Calculated properties

| Formula | Symmetry | System | Method | Result | experiment |
|---|---|---|---|---|---|
| AlB2-type MgB2 | P6/mmm | on the r2SCAN structure | RPA | formation energy -0.2 eV/atom | formation enthalpy -55.66 kJ/mol (calorimetry) |
| rutile-type MnF2 | - | - | r²SCAN0 | bulk modulus 100 GPa | bulk modulus 88.3 GPa (ultrasonics) |
| Yb2Ti2O7 | Fd-3m | - | MS2 | volume 11 Å³/atom | volume 11.48 Å³/atom (293 K, diffraction) |
| bismuth iron oxide Bi2Fe4O9 | Pbam | - | r2SCAN | volume 14 Å³/atom | volume 13.34 Å³/atom (diffraction) |
| barium zinc fluoride BaZnF4 | Cmc21 | - | r2SCAN | static dielectric constant 12 | - |
| monoclinic CaSi2O5 | - | - | PBE0 | isotropic shear modulus 83.7 GPa; isotropic Young's modulus 217 GPa; isotropic Poisson's ratio 0.299; elastic constant C11 270 GPa; elastic constant C12 92.6 GPa; elastic constant C13 94.9 GPa | - |
| rhodium silicide Rh2Si | Pnma | - | SCAN | volume 13 Å³/atom | - |
| 3R-CuCrO2 | - | - | LAK | formation energy -1.9 eV/atom | formation enthalpy -670.8 kJ/mol (delafossite 3R, powder, 298 K, third-law analysis of literature emf data with measured heat capacity) |